Calculated properties

- monoclinic Al2Ni in C2/c, no. 15: MACE-MPA-0 (machine-learned potential) cell volume per atom 13.3 Å³ per atom
- rhombohedral IGZO in R3m, no. 160, (11-20)-oriented surface, 6.6 Å thick film: revPBE+D3(BJ) calculated energy band gap 1.73 eV [experiment: bulk InGaZnO4 (phase not stated): band gap = 3.4 eV]
- rutile-type ZrO2 in P42/mnm, (100) surface, 7.4 Å film: HSE06@PBE calculated energy band gap 5.45 eV [experiment: bulk ZrO2 (P21/c): band gap = 5.5 eV]
- NaO in P-62m, neutral Na vacancy (site 1 of 2), 36-atom cell: PBE average nearest-neighbor outward relaxation at the defect site 0.106 Å, greatest distance moved by any host atom 0.182 Å
- cubic BaHg in Pm-3m, no. 221, neutral missing Hg atom, 32-atom supercell, Hg-rich conditions: PET-MAD-S 1.6 (machine-learned potential) E_f 1.18 eV
- tetragonal cuprous iodide in P4/nmm, no. 129, 2D sheet, layer number N = 1: r2SCAN+D3(BJ) cleavage energy 0.29 J m⁻²
- CdCr2S4 in I41/amd, Bi substituting for Cd, 1 in 4: BLYP (remark: doubtful: the moment doesn't fit the electron count, so bands are partly filled on this k-mesh) total spin magnetic moment of the cell 23.1 Bohr magnetons, highest spin moment of any atom 2.730 Bohr magnetons
- chalcopyrite zinc germanium arsenide in I-42d, no. 122: SevenNet-l3i5 (machine-learned potential) ΔH_f -0.17 eV per atom [experiment: formation enthalpy = -73.2 kJ/mol]
- hexagonal zirconium mononitride in P6_3/mmc, no. 194, (10-10)-oriented surface, 11.0 Å thick film: PBEsol workfunction 3.43 eV [experiment: ZrN (Fm-3m): work function = 3.9 eV]
- TaW2, slab cut parallel to the (001) plane, ~14 Å slab cut parallel to {110} of the cubic parent structure, with Re occupying the outermost W sites: rev-vdW-DF2 workfunction 4.90 eV
- Li2NbBiO6 in R-3, (11-20) surface, 5.2 Å film: MACE-MPA-0 (machine-learned potential) surface energy 0.67 J m⁻²
- rhombohedral CdZnO2 in R3m, no. 160, F dopant on an O site (next to 3 Cd and 1 Zn), 1 in every 14 substituted: SevenNet-0 (machine-learned potential) energy of substitution -1.03 eV
- Ag9In2Sn in P2/m, Mg substituting for Ag (site 4 of 4), 1 in 18: PBE N(E) within ~0.4 eV of E_F 0.287 states/eV per atom
- BaLi2GeS4 in I-42m, (100) surface, 10.0 Å film: PET-OMAD-S (machine-learned potential) surface energy 0.45 J m⁻²
- monoclinic Hf6TaC7 in C2/m, no. 12, B dopant on a C site (site 3 of 4), doped with 14.3% boron: MS2 N(E) within ~0.4 eV of E_F 0.167 states/eV per atom
- indium(III) antimonide-I, (1 1 0)-oriented surface, 6.9 Å thick film: r2SCAN+rVV10 calculated energy band gap 0.29 eV [experiment: bulk InSb (zincblende, F-43m): band gap = 0.17 eV (300 K)]
- trigonal LiFeSSe in P3m1, no. 156, (11-20)-oriented surface, 3.5 Å thick film: LDA (remark: doubtful) N(E) within ~0.2 eV of E_F 1.273 states/eV per atom
- rhombohedral chromium trifluoride in R-3c, no. 167, Mn dopant on a Cr site, 1 in every 8 substituted: r2SCAN total spin magnetic moment of the cell 25 Bohr magnetons, highest spin moment of any atom 3.781 Bohr magnetons
- orthorhombic CdHgTe2 in Pmc2_1, no. 26, (1 1 0)-oriented surface, 11.9 Å thick film: r2SCAN calculated energy band gap 1.09 eV
- trigonal Sn2SeS3 in P-3m1, no. 164, 2D sheet, 3 layers thick: PBE+D3(BJ) ⟨d_NN⟩ 2.612 Å, vertical height h between the lowest and highest atoms 15.10 Å, avg. interlayer spacing 5.909 Å
- K4ZnP2 in R-3m, Ga substituting for Zn, under +3% of biaxial strain in the (0001) plane (on the ordered crystal's own axes), 1 in 4: PBEsol (remark: doubtful) total spin magnetic moment of the cell 0.253 Bohr magnetons, highest spin moment of any atom 0.009 Bohr magnetons
- monoclinic HfTaS2Te2 in P2/m, no. 10, 2D sheet, 2 layers thick: LDA workfunction 4.91 eV
- bilayer iridate Sr3Ir2O7 in Ccce, no. 68, neutral H at an interstitial site, 48-atom simulation cell, with respect to the elemental phases: PW91 (remark: doubtful: it includes the strain energy of another functional's geometry) E_f 0.34 eV
- orthorhombic TaNbN2 in Imm2, no. 44, neutral missing Ta atom, 32-atom host supercell: LDA average nearest-neighbor outward relaxation at the defect site 0.119 Å, greatest distance moved by any host atom 0.141 Å
- NbAl in P-6m2, (11-20) surface, 7.3 Å film: PBE surface energy 1.83 J m⁻²
- rhombohedral NaLiNb2O6 in R3, no. 146: rSCAN calculated energy band gap 3.55 eV
- orthorhombic TaNbAsP in Imm2, no. 44: SevenNet-l3i5 (machine-learned potential) ΔH_f -0.80 eV per atom
- monoclinic Ba2ZnO3 in C2/c, no. 15, (0 0 1)-oriented surface, 12.4 Å thick film: revTPSS (remark: doubtful: it includes the strain energy of another functional's geometry) surface energy 0.74 J m⁻²
- InAlPSb in P3m1, neutral P vacancy, 36-atom cell, from the pure elements: PET-OMat-S (machine-learned potential) E_f 2.52 eV
- ZnWO4 in P2/c, (001) surface, 10.0 Å film: PBEsol ionization potential (IP) 7.79 eV
- Ru3Ga in I4/mmm, (100) surface, 5.6 Å film: PBEsol workfunction 4.91 eV
- LiCuAg6O4 in C2, As substituting for O, 1 in 8: PBE calculated gap between the highest occupied and lowest unoccupied levels 0.000 eV